Task: estimate the r2SCAN+rVV10 result for monoclinic Rb3AcTh2Te6 (space group C2/m).
Answer: mean Bader basin volume (Rb) 29.6 Å³, mean Bader basin volume (Ac) 28.3 Å³, mean Bader basin volume (Th) 25.8 Å³ and mean Bader basin volume (Te) 50.4 Å³

Task: estimate the DFT (r2SCAN) result for rhombohedral Bi6SnO12 (space group R-3).
Answer: magnetic moment 0.10 μB/atom

Task: estimate the DFT (r2SCAN) result for Ag2InAl2 (space group P4/mbm).
Answer: interband ε2 (0.5 eV) 67, interband ε2 (0.75 eV) 61, interband ε2 (1 eV) 78, interband ε2 (1.25 eV) 71, interband ε2 (1.5 eV) 54 and interband ε2 (2 eV) 28

Task: estimate the r2SCAN+rVV10 result for Ca2Sb2S5 (space group P21/c).
Answer: hole mass (along c) 0.22 m_e and hole mass (along b) 0.43 m_e

Q: What does DFT (r2SCAN) give for orthorhombic CaP6N12H4 (space group Cmce)?
A: The gap slope with pressure is 39.4 meV/GPa, the computed gap slope with log volume is -4.03 eV, the computed least direct gap slope with log volume is -4.03 eV and the hydrostatic bulk modulus is 102 GPa.

Task: estimate the r2SCAN + SOC result for Hg2GeTe4 (space group I-4).
Answer: r2SCAN gap with the coupling 0.21 eV
Measurements on it find a band gap of 0.4 eV (polycrystal, Goldsmid-Sharp estimate from the measured Seebeck maximum).

Q: What does r2SCAN+rVV10 give for rhombohedral NaTlGa2Cl8 (space group R-3)?
A: The nearest neighbours (Ga–Cl) is 2.18 Å, the nearest neighbours (Na–Cl) is 2.79 Å and the nearest neighbours (Tl–Cl) is 3.49 Å.

Task: estimate the r2SCAN+rVV10 shifted to the HSE06 gap result for tetragonal K3PaS8 (space group I-42m).
Answer: computed onset above band gap 0.10 eV, onset of direct absorption at 10 per μm 2.90 eV, direct absorption at 589 nm 0.00 per μm and efficiency of an ideal solar cell 0.5 μm thick by direct absorption 7.8 %

Q: What does DFT (r2SCAN) give for CaFe2B6 (space group Immm)?
A: The formation energy is -0.35 eV/atom.

Task: estimate the DFT (r2SCAN) result for orthorhombic YNi6Zn6 (space group Immm).
Answer: field gradient Vzz (Y) 1.28 ×10²¹ V/m² and field gradient's asymmetry (Y) 0.22

Task: estimate the DFT (r2SCAN) result for orthorhombic Mg2AgZn (space group Pmmm).
Answer: elastic constant (C11) 79.5 GPa, elastic constant (C12) 54.2 GPa, elastic constant (C13) 59.0 GPa, elastic constant (C22) 76.7 GPa, elastic constant (C23) 60.1 GPa and elastic constant (C33) 74.6 GPa

Task: estimate the DFT (r2SCAN) result for tetragonal Ir4CuAl5 (space group P4/mmm).
Answer: plasma frequency 3.90 eV, rms Fermi velocity 6.39 ×10⁵ m/s, resistivity times mean free path 24.6 ×10⁻¹⁶ Ω m², lowest plasma frequency 3.88 eV, highest plasma frequency 3.94 eV and resistivity times mean free path along best axis 17.6 ×10⁻¹⁶ Ω m²